DFT results

Q: What does DFT-PBE give for hafnium vanadium oxide (HfVO4) (I-4m2, no. 119)?
A: The electronic density of states near the Fermi level (within about 0.2 eV) is 0.545 states/eV per atom, the spin polarisation of the electronic states near the Fermi level is 98.98 % and the maximum spin magnetic moment on a single atom is 1.140 μ_B.

Q: What does GW (G0W0@PBE) give for lead cadmium selenide (PbCdSe2) (P3m1, no. 156)?
A: The theoretical E_g^dir is 2.081 eV.

Task: estimate the DFT (LDA) result for Ir3NiGeSi3 (Pm) (remark: doubtful: it includes the strain energy of another functional's geometry).
Answer: heat of formation -0.59 eV atom⁻¹

Measurements on LaCo2P2 (I4/mmm) find an ordered moment of 0.44 μB (for Co, by neutron diffraction, on a polycrystal).
Q: What does DFT (r2SCAN) give for ThCr2Si2-type LaCo2P2 (ferromagnetic (100) planes stacked antiferromagnetically)?
A: The electronic density of states near the Fermi level (within about 0.4 eV) is 0.737 states/eV per atom and the maximum spin magnetic moment on a single atom is 0.000 μ_B.

Task: estimate the DFT-PBEsol result for ordered CoGe0.5Si0.5 (P21, no. 4) (remark: without LO-TO splitting).
Answer: highest Γ-point phonon frequency 422 cm^-1

Task: estimate the SevenNet-0 (machine-learned potential) result for the Hf-Ag-Ga compound HfAgGa2 (P4/mmm, no. 123).
Answer: mean atomic volume 17.8 Å³ per atom

Task: estimate the GW (G0W0@PBE) result for cubic perovskite KPbBr3 (Pm-3m, no. 221).
Answer: theoretical E_g^dir 2.471 eV

Q: What does DFT (r2SCAN) give for IrSi (P213) (+1% uniaxial strain along [001])?
A: The lowest zone-center optical phonon frequency (negative if imaginary) is 114.1 cm^-1.